Computed values

Compound, Symmetry, System, Functional, Remark, Result, lab value
Ti6Ga2N, P4/mmm, "neutral B_i center, 36-atom cell, from the pure elements", DFT (LDA), doubtful: it includes the strain energy of another functional's geometry, defect formation energy 0.1 eV, -
Co2Ru4Ge2Si, Amm2, -, r²SCAN+rVV10, -, density of states within about 0.4 eV of the Fermi level 0.742 states/eV per atom; spin polarisation near the Fermi level -30.80 %; largest spin moment on one atom 1.975 μB, -
Ag2Al, P4/nmm, "(100) surface, 8.6 Å film", WC, doubtful: it includes the strain energy of another functional's geometry, surface energy 1.1 J/m², -
cadmoselite (CdSe), -, -, HSE06@PBE, -, computed band gap 1.4 eV, band gap 1.73 eV (bulk)
Sc2V3O8, C2/m, "(100) surface, 14.9 Å film", DFT-HSE06, -, largest spin moment on one atom 1.605 μB, -
YMn2GeSi, I4mm, "(100) surface, 5.8 Å film", DFT-PBEsol, -, density of states within about 0.2 eV of the Fermi level 0.828 states/eV per atom; spin polarisation near the Fermi level -25.94 %; largest spin moment on one atom 2.709 μB, -
Mg2Zn3STe4, R3m, "(11-20) surface, 4.3 Å film", DFT-PBEsol, -, electron affinity 3.0 eV, -
Mg2V2O7, C2/c, "neutral Vac_O center (site 3 of 4), 44-atom cell", HSEsol, doubtful: the result may have an error that comes from the set-up or the analysis, largest spin moment on one atom 1.154 μB, -
KAgF6, R-3m, "Cd_Ag center, 1 in 4", DFT-r2SCAN, doubtful: two programs disagree under PBEsol, change in volume per atom 1.214 %, -
Sr5O4, I4/m, -, DFT-HSE06, doubtful: it includes the strain energy of another functional's geometry, energy of formation -2.4 eV per atom, -
Ti4WGe3, C2/c, "neutral V_Ge center (next to 2 Ge and 8 Ti), 32-atom cell, from the pure elements", DFT-r2SCAN, -, defect formation energy 3.1 eV, -
Mn3Zn2Ga2, C2/m, -, DFT-PBEsol, -, lattice constant a 8.999 Å; lattice constant b 3.498 Å; lattice constant c 5.875 Å, -
FeSeS, P213, "(001) surface, 11.0 Å film", DFT-r2SCAN, -, electron affinity 4.2 eV, -
ZrGa2, Cmmm, -, PET-OMat-S (machine-learned potential), -, volume 18 Å³ per atom, volume 17.69 Å³/atom (diffraction)
Y8GaTe4S3, R-3m, "neutral N_i center, 32-atom cell", DFT-r2SCAN, -, density of states within about 0.4 eV of the Fermi level 0.358 states/eV per atom, -
ε-InSe, P-6m2, "Be_Se center (site 2 of 2), 1 in 16", DD-RSH-CAM, "doubtful: the step to a band edge, which was taken from another method's bands, may not hold here", computed gap between filled and empty levels 0.000 eV, -